First-principles data

tetragonal yttrium dicarbide was studied in DFT-r2SCAN, where its atomic volume equals 13.9 Å^3/atom. Measurements on it find a volume of 13.95 Å³/atom (diffraction).
In2GaAlP4 [Cm] (-1% biaxial strain in the (001) plane) was studied in DFT-PBEsol, where its atomic volume equals 22.4 Å^3/atom.
Within PBE+U, NaNi3O2F6 [P2_1/c] is found to have an atomic volume of 11.7 Å^3/atom.
A15 Ta3Sb was studied in DFT-PBE, where its atomic volume equals 18.6 Å^3/atom. Experimentally, Ta3Sb (Pm-3n) has a volume of 18.24 Å³/atom (diffraction).
Within DFT (LDA), GeS [Cmcm] is found to have an atomic volume of 18.5 Å^3/atom. Measurements on GeS (Pnma) find a volume of 20.48 Å³/atom (diffraction).
spinel iron chromium sulfide (5 GPa) was studied in LAK, where its atomic volume equals 17.6 Å^3/atom. Experiment gives FeCr2S4 (Fd-3m) at ambient pressure a volume of 17.83 Å³/atom (diffraction).
rocksalt niobium carbide [Fm-3m] was studied in DFT-PBEsol, where its atomic volume equals 11.0 Å^3/atom. Measurements on it find a volume of 11.16 Å³/atom (diffraction).
AlBCSe [P3m1] was studied in DFT (LDA), where its atomic volume equals 11.9 Å^3/atom.
Within PET-OMat-S+D3(BJ) (machine-learned potential), ordered AlSe0.5S0.5 [P-6m2] is found to have an atomic volume of 22.9 Å^3/atom.
Within DFT-PBE, MgCd2Zn2O5 [C2/m] (-1.5% axial strain in the [100] direction) is found to have an atomic volume of 11.5 Å^3/atom.
15R-silicon carbide [R3m] (-1.2% biaxial strain parallel to (0001)) was studied in DFT-PBEsol, where its atomic volume equals 10.1 Å^3/atom. As measured, unstrained SiC (P3m1) has a volume of 10.35 Å³/atom (diffraction).
Within AM05, NbW2Mo [P2/m] is found to have an atomic volume of 15.9 Å^3/atom.